Pb3W2O9 (R-3m)
functional: r2SCANh
remark: without LO-TO splitting
maximum zone-center phonon frequency (no LO-TO splitting): 901 1/cm

monoclinic samarium yttrium tantalum oxide (SmY2Ta3O12) (P2/c)
functional: r2SCAN
remark: without LO-TO splitting
maximum zone-center phonon frequency (no LO-TO splitting): 829 1/cm

orthorhombic HP3Si3 (Pnma)
functional: r2SCAN
remark: without LO-TO splitting
maximum zone-center phonon frequency (no LO-TO splitting): 2241 1/cm

tetragonal barium strontium nickel oxide (Ba3SrNiO5) (P4/nmm)
functional: r2SCAN+U
remark: without LO-TO splitting
maximum zone-center phonon frequency (no LO-TO splitting): 517 1/cm

orthorhombic AlCScTe (Pna21)
functional: r2SCAN
remark: without LO-TO splitting
maximum zone-center phonon frequency (no LO-TO splitting): 798 1/cm

Sr17LaCoTi6Ge2O36 (I4mm)
functional: r2SCAN
remark: without LO-TO splitting
maximum zone-center phonon frequency (no LO-TO splitting): 655 1/cm

orthorhombic O2Si (Fdd2)
functional: r2SCAN
remark: without LO-TO splitting
maximum zone-center phonon frequency (no LO-TO splitting): 1255 1/cm
experiment: O2Si (rutile (stishovite), P42/mnm): highest zone-centre phonon = 967 cm⁻¹ (Raman scattering)

triclinic Ca2NbO10ScSi2 (P-1)
functional: PBE0
remark: without LO-TO splitting
maximum zone-center phonon frequency (no LO-TO splitting): 996 1/cm

BeCl2 (P213)
functional: PBE0
remark: without LO-TO splitting
maximum zone-center phonon frequency (no LO-TO splitting): 763 1/cm

rhombohedral Cs3Ge3Hf3O16Sb (R3m)
functional: r2SCANh
remark: without LO-TO splitting
maximum zone-center phonon frequency (no LO-TO splitting): 883 1/cm

orthorhombic copper cadmium titanium selenide (Cu2CdTiSe4) (Pmn21)
functional: HSEsol
remark: without LO-TO splitting
maximum zone-center phonon frequency (no LO-TO splitting): 348 1/cm

orthorhombic lanthanum magnesium oxide (La2MgO4) (Pbcm)
functional: r2SCAN
remark: without LO-TO splitting
maximum zone-center phonon frequency (no LO-TO splitting): 613 1/cm

monoclinic CrNa4O6Sb (C2)
functional: r2SCAN+U
remark: without LO-TO splitting
maximum zone-center phonon frequency (no LO-TO splitting): 608 1/cm

trigonal Ba2O12Ta2TiW (P3)
functional: r2SCANh
remark: without LO-TO splitting
maximum zone-center phonon frequency (no LO-TO splitting): 841 1/cm

rhombohedral ordered K0.25Na2.75AlF6 (R3)
functional: r2SCAN
remark: without LO-TO splitting
maximum zone-center phonon frequency (no LO-TO splitting): 631 1/cm

h-O3W (P63/mcm)
functional: r2SCAN
remark: without LO-TO splitting
maximum zone-center phonon frequency (no LO-TO splitting): 1056 1/cm